Task: estimate the r2SCAN result for RbAg<sub>3</sub>Te<sub>2</sub> (C2/m, monoclinic).
Answer: r²SCAN bandgap excluding SOC 0.62 eV

Task: estimate the r2SCAN result for matlockite-type CaIF (P4/nmm, tetragonal).
Answer: r²SCAN bandgap excluding SOC 4.67 eV

Q: What does r2SCAN give for Rb2KBi (P63/mmc)?
A: The r²SCAN bandgap excluding SOC is 0.33 eV.

Q: What does r2SCAN give for CsPaS<sub>3</sub> (Pm-3m, cubic)?
A: The r²SCAN bandgap excluding SOC is 1.47 eV.

Q: What does r2SCAN give for Ba2CdAsP (Cmc21)?
A: The r²SCAN bandgap excluding SOC is 1.00 eV.

Q: What does r2SCAN give for C<sub>4</sub>H<sub>3</sub>N<sub>2</sub>O<sub>3</sub>PZn (P2<sub>1</sub>/c, monoclinic)?
A: The r²SCAN bandgap excluding SOC is 2.87 eV.

Q: What does r2SCAN give for Ag<sub>3</sub>NbCl<sub>8</sub> (C222, orthorhombic)?
A: The r²SCAN bandgap excluding SOC is 1.24 eV.

Task: estimate the r2SCAN result for RbSbS<sub>3</sub> (P2<sub>1</sub>, monoclinic).
Answer: r²SCAN bandgap excluding SOC 1.95 eV

Task: estimate the r2SCAN result for FrLiF<sub>2</sub> (C2/c, monoclinic).
Answer: r²SCAN bandgap excluding SOC 6.54 eV

Q: What does r2SCAN give for cubic sodium thioantimonate?
A: The r²SCAN bandgap excluding SOC is 2.43 eV.

Q: What does r2SCAN give for AgAlSnS<sub>4</sub> (Imma, orthorhombic)?
A: The r²SCAN bandgap excluding SOC is 0.88 eV.

Task: estimate the r2SCAN result for Ba<sub>5</sub>(BO<sub>3</sub>)<sub>3</sub>F (Pnma, orthorhombic).
Answer: r²SCAN bandgap excluding SOC 4.63 eV
Experiment gives it an optical gap of 5.3 eV (orthorhombic, Sr5(BO3)3F type, single crystal, 300 K, optical absorption).

Task: estimate the r2SCAN result for C<sub>10</sub>H<sub>9</sub>NO<sub>3</sub> (P-1, triclinic).
Answer: r²SCAN bandgap excluding SOC 3.93 eV

Q: What does r2SCAN give for triclinic bismuth tantalate?
A: The r²SCAN bandgap excluding SOC is 3.39 eV.
Experiment gives it a band gap of 3.06 eV (powder, UV-vis diffuse reflectance).

Q: What does r2SCAN give for Ce<sub>2</sub>AsON (P3m1, trigonal)?
A: The r²SCAN bandgap excluding SOC is 0.53 eV.

Task: estimate the r2SCAN result for SrSbO<sub>2</sub>F (P2<sub>1</sub>/m, monoclinic).
Answer: r²SCAN bandgap excluding SOC 3.33 eV